{"formula": "TiAl", "sg": "P4/nmm", "case": "(100) surface, 7.0 Å film", "xc": "r2SCAN+rVV10", "theoretical band gap [eV]": 0.00, "observed": "bulk TiAl (P4/mmm): band gap 0 eV (metallic, no gap)"}
{"formula": "Zn₂La", "sg": "Fd3̄m, cubic", "case": "neutral carbon in an interstitial position (Cᵢ), supercell of 24 atoms", "xc": "LAK", "density of states within about 0.4 eV of the Fermi level [states/eV per atom]": 0.529}